DFT results

SrPd₂Ag₄ (No. 139) by DFT-r2SCAN => shear modulus 28.5 GPa, Young's modulus 77.5 GPa, Poisson ratio 0.36, density 9.05 g/cm³, hydrostatic bulk modulus 92.5 GPa, universal anisotropy index 1.5
Sc₄Ru₂RhSn (No. 166) by DFT-r2SCAN => shear modulus 51.6 GPa, Young's modulus 137 GPa, Poisson ratio 0.33, density 7.09 g/cm³, hydrostatic bulk modulus 133 GPa, universal anisotropy index 0.40
ErCoO₃ (erbium cobaltite) (No. 62) by r²SCAN+U => shear modulus 115 GPa, Young's modulus 296 GPa, Poisson ratio 0.28, density 9.08 g/cm³, hydrostatic bulk modulus 229 GPa, universal anisotropy index 0.30
ScMgRhIr (No. 216) by DFT-r2SCAN => shear modulus 73.4 GPa, Young's modulus 190 GPa, Poisson ratio 0.29, density 9.67 g/cm³, hydrostatic bulk modulus 155 GPa, universal anisotropy index 0.04
Zr4Ag3 (I4/mmm) by DFT-r2SCAN => shear modulus 42.6 GPa, Young's modulus 113 GPa, Poisson ratio 0.33, density 7.92 g/cm³, hydrostatic bulk modulus 112 GPa, universal anisotropy index 2.1
α-germanium nitride by DFT-r2SCAN => shear modulus 99.3 GPa, Young's modulus 253 GPa, Poisson ratio 0.27, density 5.24 g/cm³, hydrostatic bulk modulus 186 GPa, universal anisotropy index 0.10 [measured: density 5.25 g/cm³ (α), bulk modulus 178 GPa (α); Ge3N4 (Fd-3m): shear modulus 188 GPa (laser ultrasonics)]
Zr₆RhP₂ (No. 189) by DFT-r2SCAN => shear modulus 65.9 GPa, Young's modulus 170 GPa, Poisson ratio 0.29, density 6.86 g/cm³, hydrostatic bulk modulus 137 GPa, universal anisotropy index 0.25
Ho-124 (Ba₂HoCu₄O₈) by DFT-r2SCAN => shear modulus 51.0 GPa, Young's modulus 134 GPa, Poisson ratio 0.31, density 6.81 g/cm³, hydrostatic bulk modulus 112 GPa, universal anisotropy index 2.0 [measured: density 6.7 g/cm³]